When V2InC (P63/mmc) (-1.5% biaxial strain parallel to (0001)) is calculated with r2SCAN, the strain normal to the (0001) plane is 1.012 %. When CoAl (R-3m) (+0.5% biaxial strain parallel to (0001)) is calculated with PET-OMat-S (machine-learned potential), the volume is 12.9 Å³/atom. When an ultrathin sheet of ordered Zr0.5Ti0.5Se2 (+1% in-plane biaxial strain) is calculated with HSEsol, the ionization energy is 5.65 eV. When K2NaCl3 (P-3m1) (P-3m1-ordered, unlike-pair fraction 17%) is calculated with HSE06@PBE, the theoretical band gap is 6.12 eV. When ordered Ge0.25Si0.75O2 (P3) (uniaxial [0001] strain of -1.6%) is calculated with HSE06+D3(BJ), the theoretical smallest direct gap is 6.662 eV. When RuNi3Si4 (R3) is calculated with PBE, the formation energy is -0.50 eV/atom. When Zn2NiO3 (P-3m1) is calculated with r2SCAN+rVV10, the volume is 9.4 Å³/atom. We ran PBEsol on tetragonal perovskite PbTiO3 (-3% biaxial strain parallel to (001)) and found that its strain normal to the (001) plane is 10.54 %. We ran PBE on SrCaSTe (R3m) and found that its mean electron effective mass is 0.40 m_e. When Hf3S4Se2 (P-3m1) (+1.5% shear strain between [0001] and [1-100]) is calculated with SevenNet-l3i5+D3(BJ) (machine-learned potential), the energy relative to the unstrained cell is 0.246 meV/atom and the shear stress is 0.233 GPa. When SrCaZrTiO6 (F-43m) is calculated with MACE-MPA-0 (machine-learned potential), the formation energy is -3.27 eV/atom. When NbMoSe2Te2 (P-6m2) (at 1.5 GPa) is calculated with LDA (remark: doubtful: the average over energy may be far from the value at the Fermi level itself, and can even change the other way), the density of states within about 0.2 eV of the Fermi level is 0.815 states/eV per atom. We ran PBE on In2AlGaSb4 (R3m) and found that its lattice constant a is 4.545 Å, its lattice constant c is 44.61 Å, its density is 5.077 g/cm³ and its mean distance to the nearest neighbour is 2.740 Å. We ran PBEsol on KAgBr2 (P-3m1) (biaxially strained by +1.5% in the (0001) plane, cell otherwise fixed) and found that its energy relative to the unstrained cell is 2.249 meV/atom and its mean in-plane stress, positive in tension is 0.883 GPa. When an ultrathin sheet of Bi3SbTe6 (+3% in-plane biaxial strain) is calculated with PBEsol, the ionization energy is 5.40 eV. We ran PBEsol on CrTi6C4Al (P-6m2) and found that its density of states within about 0.4 eV of the Fermi level is 0.455 states/eV per atom, its spin polarisation near the Fermi level is 4.77 % and its largest spin moment on one atom is 2.530 μB. When SnSi5Ge6 (Pm) is calculated with GFN1-xTB (tight binding), the bulk modulus is 74 GPa. Measurements on MgZn3O4 (alloy, P63mc) find a band gap of 3.83 eV (film, optical absorption). We ran PBE on MgZn3O4 (P3m1) (+2.4% biaxial strain in the (11-20) plane) and found that its theoretical band gap is 1.10 eV. As measured, HfO2 (phase not stated) at ambient pressure has a density of 10.108 g/cm³ (X-ray diffraction). We ran PBE on rutile HfO2 (pressure: 6 GPa) and found that its lattice constant a is 4.808 Å, its lattice constant c is 3.207 Å, its density is 9.431 g/cm³, its mean distance to the nearest neighbour is 2.073 Å, its shortest distance from O to its first shell of neighbours is 2.073 Å and its longest distance from O to its first shell of neighbours is 2.081 Å. In experiments on AlN (F-43m), the smallest direct gap is 5.93 eV (film, spectroscopic ellipsometry). We ran HSE06@PBE on zinc-blende AlN and found that its theoretical smallest direct gap is 5.517 eV. When Pb4SSe2Te (Cm) is calculated with PBEsol, the volume is 28.9 Å³/atom. We ran PET-OMAD-S+D3(BJ) (machine-learned potential) on ordered In0.5Ga1.5O3 (Cm) (+0.5% biaxial strain parallel to (001)) and found that its volume is 11.3 Å³/atom. When MnFe3 (C2/m) (under uniaxial strain of +1.5% in the [100] direction, other dimensions fixed) is calculated with LDA, the mean distance to the nearest neighbour is 2.394 Å, the shortest distance from Fe to its first shell of neighbours is 2.393 Å and the longest distance from Fe to its first shell of neighbours is 2.431 Å. We ran PBEsol on ordered Sn0.5Ge0.25Si0.25 (P-4m2) (-0.5% biaxial strain parallel to (001)) and found that its lowest optical phonon at the zone centre (negative if imaginary) is 58.34 cm⁻¹. When HfNbCN (P4/mmm) is calculated with PBE, the density of states within about 0.2 eV of the Fermi level is 0.367 states/eV per atom and the mean Fermi velocity is 7.662 10⁵ m/s. We ran PET-OMat-S (machine-learned potential) on AgGa2S4 (I4/mmm) and found that its volume is 22.3 Å³/atom. When TaWMoP3 (P3m1) is calculated with r2SCAN (remark: doubtful: it includes the strain energy of another functional's geometry), the formation energy is -0.68 eV/atom. We ran PBEsol on Zn2SSe (P-4m2) (+3% biaxial strain in the (100) plane) and found that its volume is 21.6 Å³/atom. When Cd2ZnS3 (I-4m2) (uniaxial [100] strain of +1%) is calculated with PBEsol, the mean electron effective mass is 0.13 m_e. We ran PBE on Dy2VAu2 (P4/mbm) and found that its volume is 23.1 Å³/atom. When Ti2TaNi2PdGe3 (Amm2) (+0.75% biaxial strain parallel to (001)) is calculated with PBEsol, the energy relative to the unstrained cell is 1.408 meV/atom and the mean in-plane stress, positive in tension is 2.228 GPa. We ran PBEsol on ordered W0.6Mo0.4 (Fmmm) (-1% biaxial strain parallel to (001)) (remark: doubtful) and found that its energy relative to the unstrained cell is 5.278 meV/atom.